First-principles data

When VZn3 (#221) ((001) biaxial strain, ε = -3%) is calculated with PBE (remark: without LO-TO splitting), the highest Γ-point phonon frequency is 282 cm-1.
We ran PET-OMat-S (machine-learned potential) on In5ScN6 (#157) (remark: without LO-TO splitting) and found that its highest Γ-point phonon frequency is 567 cm-1.
When AlB2-type MgB2 (#191) (uniaxial [1-100] strain of +3%) is calculated with r²SCAN (remark: without LO-TO splitting), the highest Γ-point phonon frequency is 702 cm-1.
When NaCl (Fm-3m) is measured, the highest zone-centre phonon is 164 cm⁻¹ (film, far-infrared transmission). When rock-salt NaCl (Fm-3m) is calculated with LDA (remark: without LO-TO splitting), the highest Γ-point phonon frequency is 195 cm-1.
We ran r²SCAN on FeB-type TiSi (#62) (remark: without LO-TO splitting) and found that its highest Γ-point phonon frequency is 464 cm-1.
When Hf2TiNiSi4 (Pm) is calculated with PET-OMat-S (machine-learned potential) (remark: without LO-TO splitting), the highest Γ-point phonon frequency is 443 cm-1.
When rock-salt ScSb (Fm-3m) (+1% uniaxial strain along [001]) is calculated with LDA (remark: without LO-TO splitting), the highest Γ-point phonon frequency is 230 cm-1.
When HfNbO4 (#4) is calculated with MACE-MPA-0 (machine-learned potential) (remark: without LO-TO splitting), the highest Γ-point phonon frequency is 633 cm-1.